First-principles data

In experiments on YCu2In (Fm-3m), the volume is 17.98 Å³/atom (diffraction). We ran PET-MAD-S 1.6 (machine-learned potential) on Heusler YCu₂In and found that its volume is 18.0 Å^3/atom.
When HfPdZn₂ (F4̄3m, no. 216) is calculated with TM, the volume is 15.5 Å^3/atom.
We ran HSE12s on HfGeSe₄ (I4₁/a, no. 88) (under uniaxial strain of +2.4% in the [100] direction) and found that its volume is 22.7 Å^3/atom.
When Li₃AgI₄ (I4̄2m, no. 121) is calculated with DFT-r2SCAN, the volume is 33.5 Å^3/atom.
We ran r²SCAN+SOC on NbRhPtCu (I-4m2) and found that its volume is 14.5 Å^3/atom.
Measurements on Zn2SiO4 (R-3) find a volume of 12.46 Å³/atom (diffraction). We ran vdW-DF2 on Zn2SiO4 (Pbam) and found that its volume is 10.0 Å^3/atom.
We ran rVV10 on Pb₃SnS₄ (Amm2, no. 38) ((001) in-plane biaxial strain of -0.8%) and found that its volume is 26.2 Å^3/atom.
We ran DFT-r2SCAN on LaAgZn₂ (Fm3̄m, no. 225) and found that its volume is 20.7 Å^3/atom.
We ran DFT-r2SCAN on Ba₄PI₂Br₃ (Cm, no. 8) and found that its volume is 43.2 Å^3/atom.
When Au₄BC (P4/mmm, no. 123) is calculated with DFT-PBEsol, the volume is 14.6 Å^3/atom.
When TaW₂VP₄ (P6̄m2, no. 187) is calculated with DFT-r2SCAN, the volume is 14.5 Å^3/atom.
When Cd7S4Te3 (R3m) is calculated with Stillinger-Weber (force field), the volume is 28.5 Å^3/atom.
When NbWAu₈ (Cmmm, no. 65) is calculated with DFT-r2SCAN, the volume is 17.2 Å^3/atom.
When Mg₃Cu₃S₄Te₂ (P3m1, no. 156) is calculated with DFT-PBEsol, the volume is 21.9 Å^3/atom.
Experiment gives WB (I41/amd) a volume of 10.27 Å³/atom (diffraction). We ran PET-MAD-S 1.6 (machine-learned potential) on β-WB and found that its volume is 10.3 Å^3/atom.
When Ca₂Pt₃Zn (R3̄m, no. 166) is calculated with TM, the volume is 18.1 Å^3/atom.
We ran DFT-PBEsol on ordered NaCaP₀.₅As₀.₅ (P4mm, no. 99) and found that its volume is 28.6 Å^3/atom.
We ran optB86b-vdW on Y₂NiAuC (P4/mmm, no. 123) and found that its volume is 18.0 Å^3/atom.
When HfZrNiS₄ (Cm, no. 8) ((001) in-plane biaxial strain of +1%) is calculated with DFT-r2SCAN, the volume is 19.4 Å^3/atom.
When Pt₂NiZn (Cmmm, no. 65) is calculated with HSE12s (remark: doubtful: the cell isn't fully relaxed), the volume is 13.6 Å^3/atom.
When CdAs2 (I4122) (-1% biaxial strain in the (001) plane) is calculated with DFT-PBEsol, the volume is 24.4 Å^3/atom.
We ran optB88-vdW on Hf₃Rh₆Zn₂Ga (Immm, no. 71) (at a pressure of 15 GPa) and found that its volume is 14.5 Å^3/atom.
When Be₃ZnS₃Te (R3m, no. 160) is calculated with DFT-PBEsol, the volume is 17.2 Å^3/atom.
We ran DFT-r2SCAN on Mo₂CrMn₃ (R3̄m, no. 166) and found that its volume is 12.3 Å^3/atom.
We ran DFT-HSE06 on TiSnS₂Te₂ (C2, no. 5) and found that its volume is 40.0 Å^3/atom.
When LuMo₅ (P4/mmm, no. 123) (under uniaxial strain of -1% in the [100] direction) is calculated with HSE12+SOC, the volume is 16.7 Å^3/atom.
Experiment gives Sn (Fd-3m) at ambient pressure a volume of 34.19 Å³/atom (diffraction). When alpha-Sn (Fd3̄m, no. 227) (at a pressure of 1 GPa) is calculated with DFT-PBEsol, the volume is 34.0 Å^3/atom.
We ran MACE-MPA-0 (machine-learned potential) on Ir₃Au (R3̄m, no. 166) and found that its volume is 15.1 Å^3/atom.
When Ag₂ZnSiSTe₃ (Cm, no. 8) is calculated with rMS-RPBEl, the volume is 27.7 Å^3/atom.
We ran DFT-PBEsol on Co3Si (Pm-3m) and found that its volume is 10.2 Å^3/atom.
When VGaF₆ (R3̄, no. 148) is calculated with DFT-r2SCAN, the volume is 12.0 Å^3/atom.
When NbAuLi (Cmme, no. 67) (at a pressure of 3 GPa) is calculated with HISS, the volume is 16.1 Å^3/atom.